{"compound": "ZnSnS2", "space_group": "P-6m2, hexagonal", "method": "LDA", "calculated band gap [eV]": 0.47}
{"compound": "wurtzite InP", "space_group": "P6_3mc, hexagonal", "method": "PET-MAD-S 1.6+D3(BJ) (machine-learned potential)", "modulus of rigidity (Hill average) [GPa]": 29.55, "Young's modulus (Voigt–Reuss–Hill average) [GPa]": 77.31, "second-order elastic constant C11 [GPa]": 109.8, "second-order elastic constant C12 [GPa]": 52.17, "second-order elastic constant C13 [GPa]": 37.36, "second-order elastic constant C33 [GPa]": 131.5, "expt.": "InP (F-43m): shear modulus = 34.3 GPa (isotropic average of measured elastic constants), Young's modulus = 89 GPa"}
{"compound": "demicheleite-(Cl) (BiSCl)", "space_group": "Pnma, orthorhombic", "system": "(001) biaxial strain, ε∥ = +1%, ε⊥ = 0", "method": "r2SCAN+D3(BJ)", "calculated band gap [eV]": 2.16, "expt.": "unstrained BiSCl (SbSI type, Pnma): band gap = 1.89 eV"}
{"compound": "quadruple perovskite Mn7LaO12", "space_group": "C2/m, monoclinic", "method": "PBE+U", "volume per atom [A^3/atom]": 10.9}
{"compound": "Li8S3O", "space_group": "Pm-3m, cubic", "system": "(001) in-plane biaxial strain of +2.25%", "method": "PBEsol+D3(BJ)", "electron effective mass [m_0]": 0.51}
{"compound": "Sn2Ge2SeTe3", "space_group": "Cm", "system": "-3% uniaxial strain along [001]", "method": "GGA-PBE", "remark": "doubtful: the gap is so narrow that the bands may be inverted", "electron effective mass [m_0]": 0.15}
{"compound": "Ag2PbTiO4", "space_group": "P-3m1", "system": "at 4 GPa", "method": "r²SCAN", "volume per atom [A^3/atom]": 14.4}
{"compound": "CoNi", "space_group": "Imma", "method": "BLYP", "DOS within ~0.4 eV of EF [states/eV per atom]": 1.153, "degree of spin polarisation around EF [%]": -68.95, "maximum atom-resolved spin moment [μ_B]": 1.600, "expt.": "CoNi (alloy, Fm-3m): ordered moment = 1.8 μB (for Co, neutron diffuse scattering)"}
{"compound": "Al4Ga3YN8", "space_group": "Cm, monoclinic", "method": "r²SCAN", "orientationally averaged effective hole mass (harmonic average) [m_0]": 3.138}
{"compound": "La2PtTiS6", "space_group": "Fm-3m", "method": "GGA-PBEsol", "theoretical density [g/cm³]": 5.772, "average nearest-neighbor distance ⟨dNN⟩ [Å]": 2.533, "lattice constant a [Å]": 9.362, "average Pt-site bond length (6 nearest neighbors) [Å]": 2.344}
{"compound": "Ni6BSi2", "space_group": "P-62m", "method": "PET-OMAD-S (machine-learned potential)", "volume per atom [A^3/atom]": 10.0, "expt.": "volume = 10.38 Å³/atom (diffraction)"}
{"compound": "Hf2Si2PCl", "space_group": "P4mm, tetragonal", "method": "GGA-PBE", "volume per atom [A^3/atom]": 17.2}
{"compound": "GeSe", "space_group": "Ibam, orthorhombic", "method": "PET-OMAD-S (machine-learned potential)", "remark": "doubtful: it includes the strain energy of another functional's geometry", "total energy with respect to the NaCl-type structure [meV/atom]": 91.66}
{"compound": "VWCN", "space_group": "Pmm2", "method": "GGA-PBEsol", "formation energy from the elements [eV atom⁻¹]": -0.72}
{"compound": "NbHfPb2O6", "space_group": "P4/mmm, tetragonal", "method": "GGA-PBE", "remark": "doubtful: it includes the strain energy of another functional's geometry", "formation energy from the elements [eV atom⁻¹]": -2.25}
{"compound": "LiCaGa", "space_group": "P-6m2", "system": "-2.4% biaxial strain in the (0001) plane, other dimensions held", "method": "r2SCAN+D4", "DOS within ~0.2 eV of EF [states/eV per atom]": 0.812}